First-principles data

When a nanosheet of ordered Sn₀.₅Ge₀.₅Se (biaxially strained in plane by +3.6%) is calculated with LDA, the EA is 4.18 eV. We ran MACE-MPA-0 (machine-learned potential) on ScInAl₂Se₆ (space group R3) and found that its G_VRH is 24.00 GPa, its VRH-averaged elastic modulus E is 63.61 GPa, its stiffness matrix element C11 is 95.69 GPa, its stiffness matrix element C12 is 47.89 GPa, its stiffness matrix element C13 is 39.55 GPa and its stiffness matrix element C33 is 99.76 GPa. When CsCl-type ruthenium monosilicide (space group Pm3̄m) (using the RuAl cell parameters) is calculated with revPBE (remark: doubtful), the ⟨vF⟩ is 7.981 10⁵ m/s. When WMo₂S₄Se₂ (space group Cm) (under uniaxial strain of +0.75% in the [010] direction) is calculated with PBE+D3(BJ), the theoretical bandgap energy is 0.79 eV. Experiment gives Ca2CuO3 (Immm) a volume of 12.56 Å³/atom (diffraction). When dicalcium cuprate (space group Immm) is calculated with r²SCAN, the cell volume per atom is 12.5 Å³/atom. When RuNiCu₂ (space group Cm) (under biaxial strain of +2% in the (100) plane) is calculated with PET-OMat-S (machine-learned potential), the cell volume per atom is 12.5 Å³/atom. We ran r²SCAN on W3MoO12 (space group Pmm2) (+3% uniaxial strain along [010], other dimensions held) and found that its theoretical direct band gap is 0.633 eV. We ran GGA-PBE on Be₃AlPBi₂ (space group P6̄m2) (under an applied pressure of 8 GPa) and found that its cell volume per atom is 18.1 Å³/atom.